Computed values

Crystal	Space group	Case	Functional	Remark	Result	experiment
delafossite CuScO2	#166	Se substituting for Cu, 1 in 7	r2SCAN	-	computed widest gap in the density of states around EF 1.933 eV; computed HOMO-LUMO gap 0.000 eV	undoped CuScO2 (3-layer polytype, R-3m): optical gap = 3.88 eV (powder, UV-vis absorption spectra)
SnSrP2O8	#12	Ti substituting for P, 1 in 6	HISS	doubtful	computed widest gap in the density of states around EF 3.792 eV	undoped SnSrP2O8 (phase not stated): optical gap = 3.76 eV (UV absorption edge, UV-Vis absorption)